DFT results

- Zr₂NCl (P-6m2), -1.2% biaxial strain in the (0001) plane: DFT (PBE) volume 14.9 Å³/atom
- cubic perovskite SrZrO₃: DFT (PBEsol) volume 14.3 Å³/atom; vs expt.: SrZrO3 (Pnma): volume 13.79 Å³/atom (diffraction)
- α-MgCl2 (R-3m): r2SCAN+D4 volume 22.3 Å³/atom; vs expt.: volume 21.88 Å³/atom (diffraction)
- vanadium niobium tantalum silicide (VNb₂TaSi₄) (Pmm2): PET-MAD-S 1.6 (machine-learned potential) (remark: doubtful: it relaxed to a cell whose proportions differ from the given one's by over 8%) volume 15.3 Å³/atom
- GaAlPAs (Pmm2), -1.6% uniaxial strain along [010]: PET-OMAD-S (machine-learned potential) volume 21.3 Å³/atom
- W-Mo-Ag-Al compound WMoAgAl₅ (P4/mmm), +2.4% biaxial strain in the (100) plane: PET-MAD-S 1.6 (machine-learned potential) volume 15.7 Å³/atom
- CoNi₃SiGe₃ (Pm): MACE-MPA-0 (machine-learned potential) volume 13.1 Å³/atom
- Ti-Ru-Al compound TiRu₃Al₆ (Amm2): DFT (r2SCAN) volume 14.1 Å³/atom
- In₈TeSSe₆ (Cm), -0.8% biaxial strain in the (100) plane: PET-MAD-S 1.6+D3(BJ) (machine-learned potential) volume 29.3 Å³/atom
- Sr-Zn-Bi compound Sr₂ZnBi₂ (Ibam), -1.2% uniaxial strain along [001]: DFT (r2SCAN) volume 33.5 Å³/atom
- rubidium lanthanum sulfide (RbLaS₂) (R-3m): WC volume 29.7 Å³/atom; vs expt.: volume 30.54 Å³/atom (293 K, diffraction)
- lead hafnium tin oxide (Pb₂HfSnO₆) (Pmm2): DFT (PBEsol) (remark: doubtful) volume 13.9 Å³/atom
- In₂NP (P-6m2): PBE+D3(BJ) volume 24.3 Å³/atom
- SnSi₃Ge₄ (P-4m2): DFT (r2SCAN) volume 23.0 Å³/atom
- strontium hafnium phosphide (SrHfP₂) (R-3m), at 2 GPa: SevenNet-l3i5 (machine-learned potential) volume 22.4 Å³/atom
- beryllium cobalt oxide (BeCo₂O₃) (Imm2), -3% biaxial strain in the (001) plane: DFT (PBE) volume 9.5 Å³/atom
- Be₂Pb₂As₃P (R3m): DFT (PBEsol) volume 22.5 Å³/atom
- LaCuOS (P4/nmm), +1% biaxial strain in the (110) plane: PET-OMat-S (machine-learned potential) volume 17.2 Å³/atom; vs expt.: unstrained LaCuOS (P4/nmm): volume 17.00 Å³/atom (diffraction)
- GeHfO₄ (P2₁/m), +1.5% uniaxial strain along [100]: SevenNet-l3i5 (machine-learned potential) volume 18.1 Å³/atom; vs expt.: unstrained GeHfO4 (I41/a): volume 10.34 Å³/atom (diffraction)
- GeSiN₂O (Cm), -1% uniaxial strain along [100]: PET-OMat-S (machine-learned potential) volume 13.0 Å³/atom
- Ge₂STe (Cm), -1.5% uniaxial strain along [010]: DFT (PBEsol) volume 22.7 Å³/atom
- Zr₃CN (R3c), +1% biaxial strain in the (0001) plane: DFT (PBEsol) volume 14.8 Å³/atom
- fluorite-type Al2Cu (Fm-3m), +3% biaxial strain in the (001) plane: EAM (force field) volume 15.6 Å³/atom; vs expt.: unstrained Al2Cu (I4/mcm): volume 14.96 Å³/atom (diffraction)
- indium gallium aluminum antimonide (In₄GaAlSb₆) (Cm), +2% uniaxial strain along [100]: DFT (PBEsol) volume 32.9 Å³/atom
- fcc Pd, -0.5% uniaxial strain along [111]: GFN1-xTB (tight binding) volume 15.8 Å³/atom; vs expt.: unstrained Pd (Fm-3m): volume 14.75 Å³/atom (diffraction)
- Pt₂NBr (P-4m2): optB88-vdW volume 17.2 Å³/atom
- tin germanide (SnGe) (P6₃mc), at 1 GPa: DFT (PBEsol) volume 27.9 Å³/atom
- Si₂CGe (P3m1): PET-OMAD-S (machine-learned potential) volume 15.0 Å³/atom
- iron nickel boride (FeNiB₂) (I-4m2), -3% biaxial strain in the (110) plane: MACE-MPA-0 (machine-learned potential) volume 7.5 Å³/atom
- copper bismuth fluoride (CuBiF₄) (Cmmm), at 12 GPa: DFT (PBEsol) volume 13.4 Å³/atom
- TiSiC₂ (P3m1): MACE-MPA-0 (machine-learned potential) volume 11.9 Å³/atom
- Al₂GeSiO₇ (Cm): MACE-MPA-0 (machine-learned potential) volume 10.8 Å³/atom